First-principles data

TaZrN3 [#148]
functional: DFT (r2SCAN)
V/N: 12 Å3/atom

NbLiTeSe [#186]
functional: DFT (r2SCAN)
V/N: 21 Å3/atom

Ta3Lu2N4 [#194]
functional: DFT (r2SCAN)
V/N: 12 Å3/atom

La3KSe4 [#166]
functional: r2SCAN+rVV10
V/N: 30 Å3/atom

CdSbP [P41212]
functional: hybrid DFT (HSE06)
V/N: 29 Å3/atom

B2 CuSc
functional: r2SCAN+rVV10
V/N: 17 Å3/atom
observed: volume 17.26 Å³/atom (diffraction)

ordered Ge0.75Si0.25O2 [#154]
functional: DFT (r2SCAN)
V/N: 13 Å3/atom

As2O3 [#4]
functional: r2SCAN+D4
V/N: 16 Å3/atom
observed: As2O3 (P21/c): volume 15.30 Å³/atom (diffraction)

AlTi3 [#194]
functional: DFT (r2SCAN)
V/N: 17 Å3/atom
observed: volume 16.72 Å³/atom (300 K, diffraction)

LaAsO [Cmcm]
functional: DFT (r2SCAN)
V/N: 20 Å3/atom

Cs5CuNi2Al2O10 [P1]
functional: r2SCAN+U
V/N: 21 Å3/atom

Ca2O [#136]
functional: DFT (r2SCAN)
V/N: 21 Å3/atom

Co4ZrLu [#216]
functional: DFT (PBEsol)
V/N: 13 Å3/atom

Ca2Ru2O7 [P21]
functional: DFT (r2SCAN)
V/N: 12 Å3/atom

IrWB4 [#51]
functional: DFT (r2SCAN)
V/N: 9 Å3/atom

Ga2Al2Hf3Sn2O16 [C2/m]
functional: DFT (PBEsol)
V/N: 12 Å3/atom

ReZnSr2O6 [#87]
functional: DFT (r2SCAN)
V/N: 12 Å3/atom
observed: volume 12.46 Å³/atom (diffraction)

V2BrClF4 [#10]
functional: r2SCAN+U+rVV10
V/N: 19 Å3/atom

Ga5As5H5I2BrCl2 [#31]
functional: HSE06+D3
V/N: 23 Å3/atom

Be5Si3 [#156]
functional: DFT (PBEsol)
V/N: 13 Å3/atom

NbZrMnK5O5F6 [#113]
functional: r2SCAN+rVV10
V/N: 15 Å3/atom

Ta2Ti2ZnCu2O12 [#16]
functional: r2SCAN+U
V/N: 11 Å3/atom

NiGeO3 [C2/c]
functional: r2SCAN+U
V/N: 11 Å3/atom

VSc3B8 [#191]
functional: DFT (r2SCAN)
V/N: 9 Å3/atom